fluorite PuO2: theory against experiment

Density: experiment: 11.44 g/cm³ (fluorite, theoretical density); 11.46 g/cm³ (fcc) | calculated: r2SCAN meta-GGA 11.6 g/cm³; r²SCAN+U 11.57 g/cm³
Highest zone-center phonon (calculated without LO-TO splitting): experiment: 478 cm⁻¹ (fluorite, ceramic, 298 K, micro-Raman spectroscopy) | calculated: r2SCAN meta-GGA 461 cm⁻¹
Cohesive energy: experiment: 6.59 eV per atom (cubic, atomization enthalpy at 298 K, thermochemical cycle) | calculated: r2SCAN meta-GGA 6.55 eV/atom
Formation energy: experiment: -1058.7 kJ/mol, or -3.6576 eV/atom (formation enthalpy, 298 K) | calculated: r²SCAN+U -3.613 eV/atom; r2SCAN meta-GGA -3.581 eV/atom
Lattice constant a: experiment: 5.396 Å (298 K); 5.397 Å (fluorite); 5.386 Å (fluorite) | calculated: DFT (PBEsol) 5.315 Å
Volume: experiment: 13.09 Å³/atom (diffraction) | calculated: r2SCAN meta-GGA 13.15 Å³/atom; r²SCAN+U 13.2 Å³/atom